tetragonal BMo by DFT (r2SCAN) → volume 10 Å³/atom; vs observed: volume = 10.23 Å³/atom (diffraction)
GaMgPdY (F4̄3m) by DFT (r2SCAN) → volume 19 Å³/atom